ordered Ta₂.₅Nb₂.₅N₆ (P321) by DFT-PBEsol (remark: doubtful) → D(E) averaged from about 0.4 eV below to about 0.4 eV above EF 0.282 states/eV per atom
NbZr₂SiO₈ (P4̄m2), at the lattice parameters of NbZr₂TiO₈ by DFT-PBE (remark: doubtful) → D(E) averaged from about 0.4 eV below to about 0.4 eV above EF 0.215 states/eV per atom
WTi₂ReS₈ (P6̄m2) by PBE+rVV10L (remark: doubtful) → D(E) averaged from about 0.4 eV below to about 0.4 eV above EF 0.371 states/eV per atom, spin polarization near the Fermi level 12.99 %
Ge₂Si₄C (Cm), -3% biaxial (010) strain at constant perpendicular cell length by GFN1-xTB (tight binding) → D(E) averaged from about 0.4 eV below to about 0.4 eV above EF 0.102 states/eV per atom
TiV3O8 (Cm), -3.6% biaxial strain in the (001) plane by DFT-PBEsol → D(E) averaged from about 0.4 eV below to about 0.4 eV above EF 0.397 states/eV per atom, spin polarization near the Fermi level 80.08 %, largest atomic spin magnetic moment 1.057 μB, E(ε) − E(0) 30.93 meV atom⁻¹, mean in-plane stress σ∥ (positive = tensile) -11.52 GPa
ZrPt7Si5Ge3 (Pm) by DFT-PBEsol → D(E) averaged from about 0.4 eV below to about 0.4 eV above EF 0.318 states/eV per atom
NbWMo₂S₈ (P3m1), uniaxial strain ε = -0.75% along [11̄00] by rev-vdW-DF2 (remark: doubtful) → D(E) averaged from about 0.4 eV below to about 0.4 eV above EF 0.185 states/eV per atom
SrLa₂Cu₂O₆ (I4/mmm) by revPBE → D(E) averaged from about 0.4 eV below to about 0.4 eV above EF 0.174 states/eV per atom
ThNi4Al8 (I4/mmm) by AM05 → D(E) averaged from about 0.4 eV below to about 0.4 eV above EF 0.383 states/eV per atom
Co₆GeSi₅ (Pmm2), uniaxial [001] strain of -2.25%, laterally clamped by DFT-PBE → D(E) averaged from about 0.4 eV below to about 0.4 eV above EF 0.621 states/eV per atom, spin polarization near the Fermi level -6.89 %, largest atomic spin magnetic moment 0.478 μB
Sc₃Fe₂AlO₉ (Cmmm) by LAK → D(E) averaged from about 0.4 eV below to about 0.4 eV above EF 0.324 states/eV per atom, spin polarization near the Fermi level -34.71 %, largest atomic spin magnetic moment 3.499 μB
HfZrNbN₃ (P3m1), (101̄0) in-plane biaxial strain of +2.4% by DFT-PBE → D(E) averaged from about 0.4 eV below to about 0.4 eV above EF 0.400 states/eV per atom, E(ε) − E(0) 18.10 meV atom⁻¹, mean in-plane stress σ∥ (positive = tensile) 10.28 GPa
Co₆ZrSiGe₅ (P6mm) by DFT-PBE → D(E) averaged from about 0.4 eV below to about 0.4 eV above EF 0.680 states/eV per atom
Ti₃VO₈ (Cmmm) by WC (remark: doubtful) → D(E) averaged from about 0.4 eV below to about 0.4 eV above EF 0.288 states/eV per atom, spin polarization near the Fermi level 84.39 %
Hf₂Ag (Cmmm) by DFT-PBEsol → D(E) averaged from about 0.4 eV below to about 0.4 eV above EF 1.161 states/eV per atom, total energy with respect to the I4/mmm-ordered phase 217.6 meV atom⁻¹
chromium nitride (I4/mmm), uniaxial strain ε = -2.4% along [110] by PW91 → D(E) averaged from about 0.4 eV below to about 0.4 eV above EF 0.522 states/eV per atom, largest atomic spin magnetic moment 2.186 μB [expt.: unstrained CrN (orthorhombic antiferromagnetic, Pnma): ordered moment 2.36 μB (for Cr, neutron diffraction)]
Pt₂ZnSe₃ (P3̄m1) by DFT (LDA) → D(E) averaged from about 0.4 eV below to about 0.4 eV above EF 0.154 states/eV per atom
ordered HfS₀.₅Se₀.₇₅Te₀.₇₅ (P3m1), at the lattice parameters of Ti₄S₂Se₃Te₃ by r2SCAN+rVV10 → D(E) averaged from about 0.4 eV below to about 0.4 eV above EF 0.416 states/eV per atom
Ti4W3IrSi8 (Pm), +3% uniaxial strain along [010] by DFT-r2SCAN → D(E) averaged from about 0.4 eV below to about 0.4 eV above EF 0.553 states/eV per atom, E(ε) − E(0) 4.481 meV atom⁻¹, uniaxial stress σ (positive in tension) 3.883 GPa
Sn (P4/nmm), +1% uniaxial strain along [001] by DFT-PBEsol → D(E) averaged from about 0.4 eV below to about 0.4 eV above EF 0.514 states/eV per atom, max. Γ phonon freq. (computed cell) 108.5 1/cm, E(ε) − E(0) 17.26 meV atom⁻¹, uniaxial stress σ (positive in tension) -3.521 GPa
In2AsSb (P4mm), started as P4mm by DFT-r2SCAN (remark: doubtful) → D(E) averaged from about 0.4 eV below to about 0.4 eV above EF 0.344 states/eV per atom
MgMn₆Sn₆ (P6/mmm), (0001) in-plane biaxial strain of -1.5% by DFT-PBEsol → D(E) averaged from about 0.4 eV below to about 0.4 eV above EF 0.613 states/eV per atom, spin polarization near the Fermi level -25.57 %, largest atomic spin magnetic moment 2.266 μB, E(ε) − E(0) 7.062 meV atom⁻¹, mean in-plane stress σ∥ (positive = tensile) -4.397 GPa [expt.: unstrained MgMn6Sn6 (P6/mmm): ordered moment 2.32 μB (powder, for Mn, 2 K, neutron diffraction)]
ordered Ta₀.₅Nb₀.₅InSe₂ (P6̄m2), P = 3 GPa by DFT-PBE → D(E) averaged from about 0.4 eV below to about 0.4 eV above EF 0.346 states/eV per atom
TaNb₂C₃ (Cm) by WC → D(E) averaged from about 0.4 eV below to about 0.4 eV above EF 0.442 states/eV per atom
Ni₇Al₂Ge₂ (P6̄m2) by AM05 → D(E) averaged from about 0.4 eV below to about 0.4 eV above EF 0.513 states/eV per atom
WTaAl10 (P312) by DFT-PBE (remark: doubtful) → D(E) averaged from about 0.4 eV below to about 0.4 eV above EF 0.279 states/eV per atom
TiHf₂NbO₈ (P2), uniaxial strain ε = -1.5% along [010] by vdW-DF-cx (remark: doubtful: the average over energy may be far from the value at the Fermi level itself, and can even change the other way) → D(E) averaged from about 0.4 eV below to about 0.4 eV above EF 0.332 states/eV per atom, spin polarization near the Fermi level 49.84 %
NiAg₁₁Sn₃Sb (Pm), -3% biaxial (100) strain at constant perpendicular cell length by DFT-r2SCAN → D(E) averaged from about 0.4 eV below to about 0.4 eV above EF 0.289 states/eV per atom, E(ε) − E(0) 23.60 meV atom⁻¹, mean in-plane stress σ∥ (positive = tensile) -7.404 GPa
MnFe₂Pd₄Pt₅ (Pmm2), uniaxial strain ε = -1% along [010] by DFT-PBEsol → D(E) averaged from about 0.4 eV below to about 0.4 eV above EF 0.936 states/eV per atom, spin polarization near the Fermi level -21.36 %, largest atomic spin magnetic moment 3.715 μB, E(ε) − E(0) 0.796 meV atom⁻¹, uniaxial stress σ (positive in tension) -1.646 GPa
Ni₃Sb₂PBr (C2), uniaxial strain ε = +1.5% along [100] by DFT (LDA) → D(E) averaged from about 0.4 eV below to about 0.4 eV above EF 0.526 states/eV per atom
ordered Sn₀.₄₃₇₅Ge₀.₁₈₇₅Si₀.₃₇₅ (Pm), +3% biaxial (010) strain at constant perpendicular cell length by DFT-PBEsol → D(E) averaged from about 0.4 eV below to about 0.4 eV above EF 0.199 states/eV per atom, E(ε) − E(0) 18.79 meV atom⁻¹, mean in-plane stress σ∥ (positive = tensile) 3.688 GPa
WMo3N4 (P-3m1) by DFT (LDA) → D(E) averaged from about 0.4 eV below to about 0.4 eV above EF 0.392 states/eV per atom